Simulation summary

## Ba4Tb2Cd3S10 (space group Cmc21, orthorhombic)
r2SCAN+rVV10 results
m_h* (∥ b): 0.66 m_0
m*_h,a: 2.1 m_0
hole mass parallel to the c-axis: 24 m_0

## Ba6Ag2Zn (space group Fmmm, orthorhombic)
r2SCAN+rVV10 results
barium 5p occupation number per atom: 6.0
mean energy of the filled barium 5p states measured from the Fermi level: -14.41 eV
silver 4d occupation number per atom: 9.9
mean energy of the filled silver 4d states measured from the Fermi level: -4.85 eV
zinc 3d occupation number per atom: 10
mean energy of the filled zinc 3d states measured from the Fermi level: -7.15 eV

## CsCoNpSe3 (space group Cmcm, orthorhombic)
r2SCAN+rVV10 results
c-axis electron effective mass: 1.0 m_0
effective electron mass in the a direction: 2.3 m_0
electron effective mass along b: 44 m_0

## AgMgGe2O6 (space group C2/c, monoclinic)
r²SCAN results
principal component of the electric field gradient at the silver site: 15.3 ×10²¹ V/m²
quadrupole asymmetry parameter for silver: 0.11
principal component of the electric field gradient at the magnesium site: -3.44 ×10²¹ V/m²
quadrupole asymmetry parameter for magnesium: 0.07
magnitude of e²qQ/h at the Mg site: 16.6 MHz
highest Mg NQR frequency: 4.97 MHz

## LaCeBr5 (space group P21/m, monoclinic)
r2SCAN+U results
bromine 4p occupation number per atom: 5.3
VBM-referenced center of mass of the occupied Br 4p partial DOS: -4.53 eV

## CsK3ZnSb2 (space group P63/mmc, hexagonal)
r2SCAN+rVV10 results
second-order elastic constant C11: 26.6 GPa
second-order elastic constant C12: 16.0 GPa
second-order elastic constant C13: 2.7 GPa
second-order elastic constant C33: 37.8 GPa
second-order elastic constant C44: 3.5 GPa

## Cs3ThF7 (space group Cm, monoclinic)
r²SCAN results
principal component of the electric field gradient at the thorium site: 2.48 ×10²¹ V/m²
quadrupole asymmetry parameter for thorium: 0.09
magnitude of e²qQ/h at the Th site: 187 MHz
highest Th NQR frequency: 55.9 MHz

## Ba2LaFe3O9 (space group P-3m1, trigonal)
r2SCAN+U results
second-order elastic constant C11: 304 GPa
second-order elastic constant C12: 100 GPa
second-order elastic constant C13: 87.7 GPa
second-order elastic constant C33: 310 GPa
second-order elastic constant C44: 80.0 GPa
second-order elastic constant C14: 17.0 GPa

## SrPbTe2 (space group P4/mmm)
r2SCAN shifted to the HSE06 gap + SOC results
ordinary refractive index at 589 nm: 4.34
refractive index n_c at 589 nm: 4.35

## Ag2SO4 (space group I-42m, tetragonal)
HSE06 results
computed minimum direct band gap: 3.66 eV
computed band-gap energy (incl. SOC): 2.60 eV
experiment: Ag2SO4 (orthorhombic, Fddd): band gap 3.86 eV (powder, 300 K, UV-vis-NIR diffuse reflectance)

## La3AuIn3Ge2 (space group P-62m)
r²SCAN results
⟨V_Bader⟩(La): 24.0 Å3
⟨V_Bader⟩(Au): 26.5 Å3
⟨V_Bader⟩(In): 24.7 Å3
⟨V_Bader⟩(Ge): 28.5 Å3

## Nb4SnB2As (space group P-6m2, hexagonal)
r²SCAN results
interband part of Im ε(ω) at a photon energy of 0.5 eV: 26
interband part of Im ε(ω) at a photon energy of 0.75 eV: 30
interband part of Im ε(ω) at a photon energy of 1 eV: 24
interband part of Im ε(ω) at a photon energy of 1.25 eV: 30
interband part of Im ε(ω) at a photon energy of 1.5 eV: 26
interband part of Im ε(ω) at a photon energy of 2 eV: 19